Within r2SCAN+D4, ZnSb2 (Pa-3, no. 205) is found to have a volume per atom of 24.6 Å³ per atom.
Within DFT (PBE), NaLaZrTiO6 (P2/m, no. 10) is found to have a volume per atom of 12.9 Å³ per atom.
Within DFT-LDA, AlNbO4 (Cmmm) is found to have a volume per atom of 10.1 Å³ per atom.
IrCu2Al3 (Cmmm, no. 65) was studied in DFT (PBEsol), where its volume per atom equals 13.1 Å³ per atom.
ordered Sn0.5Ge0.5HfO4 (P2, no. 3) was studied in r2SCAN meta-GGA, where its volume per atom equals 11.3 Å³ per atom.
thortveitite-type Mg2As2O7 was studied in DFT (PBE), where its volume per atom equals 12.3 Å³ per atom. When Mg2As2O7 (C2/m) is measured, the volume is 11.77 Å³/atom (diffraction).
CsRbCaZnBr6 (F-43m, no. 216) was studied in PET-MAD-S 1.6 (machine-learned potential), where its volume per atom equals 32.7 Å³ per atom.
NbMo (Cmmm, no. 65) was studied in SevenNet-0 (machine-learned potential), where its volume per atom equals 17.0 Å³ per atom.
Within DFT-LDA, Ge2PBr (Pmn2_1, no. 31) is found to have a volume per atom of 21.7 Å³ per atom.
In2SbAs (P-4m2) was studied in CHGNet 0.3.0 (machine-learned potential), where its volume per atom equals 32.8 Å³ per atom.
Within DFT-LDA, ordered Cd0.25Mg0.5Zn0.25Te (Pm, no. 6) is found to have a volume per atom of 31.7 Å³ per atom.
Within SevenNet-0+D3(BJ) (machine-learned potential), ordered Hf0.5Zr0.5O2 (P2_1/m, no. 11) is found to have a volume per atom of 11.2 Å³ per atom.